According to PBEsol, NiCoHfSc in F$\bar{4}$3m has a cell volume per atom of 15.1 Å^3/atom.
At the PET-OMAD-S (machine-learned potential) level, MgZr4In5 in P4/mmm shows a cell volume per atom of 21.3 Å^3/atom.
At the PBEsol level, GaSc$_{5}$Te$_{4}$ in I4/m shows a cell volume per atom of 23.8 Å^3/atom.
At the SOGGA level, Ru$_{4}$CuAgPtNi in Pmm2 shows a cell volume per atom of 13.2 Å^3/atom.
According to PET-MAD-S 1.6 (machine-learned potential), NbTaMo$_{2}$As$_{6}$ in Cm (P = 12 GPa) has a cell volume per atom of 16.7 Å^3/atom.
At the PBEsol level, FeMgLiO$_{3}$ in Imm2 (-0.75% strain applied along the [001] axis) (remark: doubtful: it relaxed to a cell whose proportions differ from the given one's by over 8%) shows a cell volume per atom of 8.9 Å^3/atom.
According to MACE-MPA-0 (machine-learned potential), Al$_{2}$ScLaO$_{6}$ in Imm2 ((001) plane strained biaxially by -1.6%) has a cell volume per atom of 10.3 Å^3/atom.
At the PBEsol0 level, SrBaF$_{2}$ in R$\bar{3}$m shows a cell volume per atom of 27.5 Å^3/atom.
At the PET-OMat-S (machine-learned potential) level, ReV in R$\bar{3}$m shows a cell volume per atom of 14.5 Å^3/atom.
At the SevenNet-l3i5 (machine-learned potential) level, Cr$_{3}$Ba$_{6}$O$_{14}$ in P3 shows a cell volume per atom of 18.3 Å^3/atom.
According to r²SCAN, Mn$_{2}$YLaCSi$_{2}$ in Cm has a cell volume per atom of 17.0 Å^3/atom.
According to r²SCAN, RuAg in Pm-3m has a cell volume per atom of 15.3 Å^3/atom.
At the BEEF-vdW level, Ti5RuFe4 in P4/mmm (+2.4% uniaxial strain along [110]) shows a cell volume per atom of 13.4 Å^3/atom.
At the PBEsol level, TiMnCl$_{6}$ in R$\bar{3}$ shows a cell volume per atom of 21.6 Å^3/atom.
According to PBEsol, Sn$_{2}$TiO$_{6}$ in P$\bar{3}$1m (P$\bar{3}$1m ordering, 67% unlike pairs) has a cell volume per atom of 11.3 Å^3/atom.
In experiments on WC (P-6m2), the volume is 10.38 Å³/atom (diffraction). At the PET-MAD-S 1.6 (machine-learned potential) level, tungsten monocarbide (WC) in P6$_{3}$/mmc shows a cell volume per atom of 10.5 Å^3/atom.